DFT results

According to HSE12s, Sn5C (space group #156) has a calculated band gap of 0.00 eV. According to DFT-PBEsol, Ga4AlAsSb4 (space group #160) has a density of states within about 0.2 eV of the Fermi level of 0.034 states/eV per atom, a shear modulus (Hill average) of 31.29 GPa, a Young's modulus (Hill average) of 78.78 GPa, an elastic constant C11 of 100.1 GPa, an elastic constant C12 of 34.04 GPa and an elastic constant C13 of 27.97 GPa. According to DFT-HSE06, In2Al3GaAs4P2 (space group #8) (pressurized to 1 GPa) has a volume of 23.5 Å³/atom. At the PET-OMat-S (machine-learned potential) level, Nb3CrC4 (space group Pm-3m) (+2% biaxial strain in the (001) plane) (remark: without LO-TO splitting) shows a highest zone-center phonon frequency of 580 cm-1. According to DFT-PBEsol, YNi2Ga4 (space group I4/mmm) has a formation energy of -0.38 eV/atom. At the DFT-PBEsol level, Ba2MgS3 (space group #71) shows an elastic Debye temperature of 263.4 K. According to DFT-PBEsol, Rb2TlInBr4 (space group #10) has an elastic Debye temperature of 123.1 K. According to DFT-HSE06, PdNiGe (space group P4/nmm) (+0.75% biaxial strain in the (110) plane) has a density of states within about 0.2 eV of the Fermi level of 0.134 states/eV per atom, an energy relative to the unstrained cell of 1.549 meV/atom and a mean in-plane stress, positive in tension of 2.446 GPa. At the optB86b-vdW level, GaAl2BAs4 (space group #160) (remark: doubtful: the gap is so narrow that the bands may be inverted) shows a mean electron effective mass of 0.09 m_e. At the PET-MAD-S 1.6 (machine-learned potential) level, MgSn2S3 (space group #164) shows a bulk modulus of 62 GPa. At the HSE12 level, TiCr2 (space group #227) (shear strain of +3.38% between the [001] and [110] directions) shows a calculated band gap of 0.00 eV. At the DFT-HSE06 level, AgCuAl (space group P-6m2) shows a density of states within about 0.2 eV of the Fermi level of 0.178 states/eV per atom, a mean Fermi velocity of 12.66 10⁵ m/s, a shear modulus (Hill average) of 48.92 GPa, a Young's modulus (Hill average) of 127.1 GPa, an elastic constant C11 of 192.8 GPa and an elastic constant C12 of 77.60 GPa. According to SOGGA11, fluorite-type AuIn2 has a volume of 24.0 Å³/atom. When AuIn2 (Fm-3m) is measured, the volume is 22.91 Å³/atom (diffraction). According to PET-OMat-S (machine-learned potential), Ta2WVC4 (space group #38) has a lowest optical phonon at the zone centre (negative if imaginary) of 130.4 cm⁻¹. According to HSE06+D3, AlGaO2Cl2 (space group Pmm2) (on the lattice of AlInO2Cl2) (remark: without LO-TO splitting) has a highest zone-center phonon frequency of 660 cm-1. According to DFT-HSE06, YbNi2Si2 (space group #139) (under biaxial strain of -0.75% in the (100) plane) has a density of states within about 0.2 eV of the Fermi level of 0.488 states/eV per atom, an energy relative to the unstrained cell of 1.152 meV/atom and a mean in-plane stress, positive in tension of -1.714 GPa. According to DFT-r2SCAN, MgZnTe2 (space group #160) has a calculated smallest direct gap of 1.872 eV. At the HSE12+SOC level, Ba2PdPtH8 (space group #12) shows a mean electron effective mass of 0.36 m_e. At the PET-MAD-S 1.6 (machine-learned potential) level, Ga2Al3P2N3 (space group #160) shows a volume of 14.2 Å³/atom. At the DFT-PBEsol level, InAl7N5As2P (space group #6) shows a longitudinal speed of sound in a polycrystal of 6.907 km/s, a transverse speed of sound in a polycrystal of 3.682 km/s and an elastic Debye temperature of 500.1 K. At the DFT-r2SCAN level, In3P2As (space group #164) (+0.5% uniaxial deformation along [0001]) shows a resistivity from phonons at 300 K (in the basal plane) of 45.37 μΩ cm, a resistivity from phonons at 300 K (along c) of 48.46 μΩ cm, an electron-phonon coupling constant λ of 1.112 and an electrons' mean free path at 300 K of 2.799 nm. At the DFT-PBEsol level, LaSeO3F (space group #2) (uniaxially strained by -4.5% along [001], zero transverse strain) (remark: without LO-TO splitting) shows a highest zone-center phonon frequency of 843 cm-1. At the HSE06+D3(BJ) level, ReMoS3Te (space group #156) (pressurized to 6 GPa) shows a volume of 16.6 Å³/atom. According to DD-r2SCANH, InCdF3 (space group #221) has a calculated smallest direct gap of 5.488 eV.